Simulation summary

Calculations on Eu2SnSeTe2 in Imm2 with hybrid DFT (HSE06) (remark: doubtful: it includes the strain energy of another functional's geometry) yield a ΔE vs. Immm order of 4.926 meV atom⁻¹.
Calculations on ZnBr3 in C2, #5 (with the lattice vectors of CdBr3) with DFT (LDA) yield a mh* (harmonic average over directions) of 2.337 m_0.
With hybrid DFT (HSE06), we obtain for Sn4C3O in R-3m a calculated band-gap energy of 0.0 eV.
Calculations on FeMnPt4Ni4 in P4mm, #99 with PET-OMat-S (machine-learned potential) (remark: not the ground state) yield a C44 of 115.7 GPa, a Poisson's ratio νH in the Hill approximation of 0.325, a polycrystalline longitudinal sound velocity of 4.976 km/s, a transverse sound velocity vt of the polycrystalline aggregate of 2.533 km/s and an elastic Debye temperature θD of 360.4 K.
With DFT (r2SCAN), we obtain for Yb3Ag2HgGe3 in Ima2, #46 a crystallographic density Dx of 10.08 g/cm3, a mean distance to the closest neighbouring atom of 2.818 Å, a unit-cell parameter a of 8.538 Å, a unit-cell parameter b of 12.46 Å and a c lattice constant of 7.148 Å.
With SevenNet-l3i5 (machine-learned potential), we obtain for Co5Mo3 in P4/mmm, #123 (remark: not the ground state; doubtful: it relaxed to a cell whose proportions differ from the given one's by over 8%) a bulk modulus of 258 GPa.
With DFT-PBEsol, we obtain for CuS2O7 in P-1, #2 (remark: doubtful) a mh* (harmonic average over directions) of 4.459 m_0.
With DFT-PBEsol, we obtain for Fe3Co3Ni2 in Fmmm, #69 a volume per atom of 11 Å³/atom.
Calculations on Zr8Ru3Zn in P4/mmm, #123 with hybrid DFT (HSE06) yield a DOS near EF (about ±0.4 eV) of 0.625 states/eV per atom, a Hill-averaged shear modulus GH of 67.83 GPa, an E_VRH of 174.2 GPa, a C11 of 263.7 GPa, a C12 of 76.09 GPa and a C13 of 88.16 GPa.
With PET-OMat-S (machine-learned potential), we obtain for TaPt6Pb in Amm2 an E_f of -0.4 eV atom⁻¹.
With DFT (r2SCAN), we obtain for AuAg in Pm-3m, #221 a crystallographic density Dx of 14.37 g/cm3, a mean distance to the closest neighbouring atom of 2.839 Å, a unit-cell parameter a of 3.278 Å and a shortest interatomic distance involving Au of 2.839 Å.
With hybrid DFT (HSE06), we obtain for CuIn2AlO5 in P3m1, #156 a calculated band-gap energy of 0.0 eV.
Calculations on β-lead(II) oxide with DFT (r2SCAN) yield an onset of the high-absorption region (α ≥ 10/μm) of 2.995 eV, a R(589 nm) of 21.82 %, a refractive index at 589 nm of 2.753, an extinction coefficient k at 589 nm of 0.000, a refractive index at 193 nm of 1.923 and an extinction coefficient k at 193 nm of 1.556. When it is measured, the refractive index is 2.61 (massicot, at 589 nm).
With DFT (r2SCAN), we obtain for W2As3 in C2/m, #12 a DOS near EF (about ±0.2 eV) of 0.326 states/eV per atom.
With PET-OMat-S (machine-learned potential), we obtain for LiTiIrSn in F-43m, #216 (with the lattice vectors of LiHfIrSn) a Hill-averaged shear modulus GH of 50.26 GPa, an E_VRH of 130.2 GPa, a C11 of 151.3 GPa, a C12 of 83.74 GPa, a C44 of 65.58 GPa and a Poisson's ratio νH in the Hill approximation of 0.296.
With SevenNet-l3i5 (machine-learned potential), we obtain for Ti3Ga5 in Pmmm, #47 a Hill-averaged shear modulus GH of 30.89 GPa, an E_VRH of 84.28 GPa, a Poisson's ratio νH in the Hill approximation of 0.364, a polycrystalline longitudinal sound velocity of 4.739 km/s, a transverse sound velocity vt of the polycrystalline aggregate of 2.190 km/s and an elastic Debye temperature θD of 292.3 K.
With PET-OMAD-S (machine-learned potential), we obtain for potassium oxide in Pnma, #62 a Hill-averaged shear modulus GH of 12.36 GPa, an E_VRH of 31.86 GPa, a Poisson's ratio νH in the Hill approximation of 0.289, a polycrystalline longitudinal sound velocity of 3.959 km/s, a transverse sound velocity vt of the polycrystalline aggregate of 2.158 km/s and an elastic Debye temperature θD of 265.6 K.
With DFT-PBEsol, we obtain for CoIn3 in P42/mnm, #136 ((100) biaxial strain, ε = -1.6%) a volume per atom of 20 Å³/atom. Experimentally, unstrained CoIn3 (P42/mnm) has a volume of 20.68 Å³/atom (diffraction).
With MGGAC, we obtain for Ca2BiTaO6 in Fm-3m, #225 a mh* (harmonic average over directions) of 0.352 m_0.
With DFT-PBEsol, we obtain for CrAu5 in Cmmm, #65 ([010] axis strained uniaxially by -1.2%) a magnetic moment per atom of 0.7 μB/atom.
Calculations on Mg3Y2Co2 in Cmmm with hybrid DFT (HSE06) yield a bulk modulus of 57 GPa.
With DFT (r2SCAN), we obtain for InGaAlSb3 in Cm, #8 ([001] axis strained uniaxially by -1.5%) (remark: without LO-TO splitting) a top zone-centre optical mode of 309 cm-1.
With MACE-MPA-0 (machine-learned potential), we obtain for ordered Mg0.25Hg0.75S in P-43m, #215 a lowest optical-branch frequency at the BZ center (negative for an imaginary mode) of 22.19 cm-1.
With DFT (r2SCAN), we obtain for MgTi2O4 in Cmcm (+1.5% biaxial strain in the (001) plane) a DOS near EF (about ±0.4 eV) of 0.446 states/eV per atom, a strain energy of 5.293 meV atom⁻¹ and a mean in-plane stress (negative in compression) of 5.950 GPa.